At the PBEsol level, AgTeCl3F3 in Fmm2, #42 shows a ΔEf of -1.15 eV atom⁻¹.
At the PBEsol+D3(BJ) level, a neutral H interstitial defect in Cd2HgS3 in P6_3mc, #186 (calculated in a cell of 36 atoms) shows a computed largest gap near EF of 0.262 eV and a computed energy separation between the highest filled and lowest empty states of 0.000 eV.
At the BEEF-vdW level, a (010) film of Sc3RhGaAl2Sn2 (about 12 Å thick ({10-10} on the underlying hexagonal axes), with Hf for the outermost Sc) shows a computed band gap of 0.00 eV.
At the r2SCAN level, NbV2C2 in R-3m, #166 shows a lowest optical phonon frequency at Γ (imaginary shown as negative) of 161.7 cm⁻¹.
At the r2SCAN level, YScHf2P4 in P2/m, #10 shows a density of states within about 0.4 eV of the Fermi energy of 0.323 states/eV per atom.
At the r2SCAN level, L12 CrNi3 in Pm-3m shows a net spin moment of 0.55 Bohr magnetons per atom.
At the HSE06 level, InAlGaBP4 in Pm, #6 shows a computed band gap of 1.21 eV.
According to r2SCAN, the (010) facet of Hf3P in Cmcm, #63 (film 5.1 angstroms in thickness) has a mean nearest-neighbour distance of 2.661 Å, a slab thickness d between the centres of the outermost atoms of 3.633 Å and a minimum interatomic distance of 2.620 Å.
At the HSE06 level, a neutral Sn vacancy in SnSSe in C2, #5 (36-atom simulation cell, with respect to the elemental phases) (remark: doubtful: it includes the strain energy of another functional's geometry) shows a ΔEf of 2.39 eV.
According to BEEF-vdW, Ta3Nb2C5 in Immm, #71 has a density of states within about 0.2 eV of the Fermi energy of 0.338 states/eV per atom.
At the PBEsol+SOC level, a neutral Mg vacancy in RbMg4P2As in P4/mmm, #123 (calculated in a cell of 32 atoms) (remark: doubtful: the moment doesn't fit the electron count, so bands are partly filled on this k-mesh) shows a total spin moment per cell of 0.744 μ_B, a maximum local spin moment of 0.096 μ_B and a maximum on-site orbital magnetic moment (absolute value) of 0.002 μ_B.
According to HSEsol, a two-dimensional (2D) nanosheet of W3MoS8 in Pm, #6 (2-layer slab) has a computed smallest valence-to-conduction band gap at the same k-point of 2.195 eV. In the lab, Mo0.25W0.75S2 (alloy, P63/mmc) shows a band gap of 2.27 eV (1 layer, 300 K, scanning tunnelling spectroscopy).